{"formula": "SnZnS2", "sg": "P3m1, #156", "xc": "PBEsol", "lowest optical phonon at the zone centre (negative if imaginary) [cm⁻¹]": 56.02}
{"formula": "rhombohedral perovskite lanthanum aluminium oxide", "xc": "SG4", "lowest optical phonon at the zone centre (negative if imaginary) [cm⁻¹]": 22.58, "mean electronic relative permittivity": 4.784, "long-wavelength refractive index (mean over directions)": 2.187, "birefringence (extraordinary less ordinary index)": -0.018, "measured": "electronic permittivity 4.51 (perovskite, single crystal, FTIR reflectivity with factorized TO-LO fit), refractive index 2 (at 1240 nm, spectroscopic ellipsometry)"}
{"formula": "Rb2KInBr4", "sg": "P2/m", "case": "+2% uniaxial strain along [001]", "xc": "PBEsol", "lowest optical phonon at the zone centre (negative if imaginary) [cm⁻¹]": 28.89, "mean electronic relative permittivity": 3.186, "long-wavelength refractive index (mean over directions)": 1.785}
{"formula": "MgSc2GeO6", "sg": "P-3m1, #164", "case": "under biaxial strain of -0.8% in the (0001) plane", "xc": "r²SCAN", "lowest optical phonon at the zone centre (negative if imaginary) [cm⁻¹]": 37.05}
{"formula": "Y2Ga3Al3", "sg": "Pmmm, #47", "xc": "HSE06", "lowest optical phonon at the zone centre (negative if imaginary) [cm⁻¹]": 91.68}
{"formula": "SrCdSi", "sg": "P63/mmc", "case": "on the lattice of SrAgSi", "xc": "optPBE-vdW", "lowest optical phonon at the zone centre (negative if imaginary) [cm⁻¹]": 61.30}
{"formula": "ZnRhCuSi", "sg": "F-43m, #216", "xc": "PET-MAD-S 1.6 (machine-learned potential)", "lowest optical phonon at the zone centre (negative if imaginary) [cm⁻¹]": 136.9}
{"formula": "Na2HgSiS4", "sg": "I-42m, #121", "case": "uniaxial strain ε = -3% along [110]", "xc": "HISS", "lowest optical phonon at the zone centre (negative if imaginary) [cm⁻¹]": 47.44}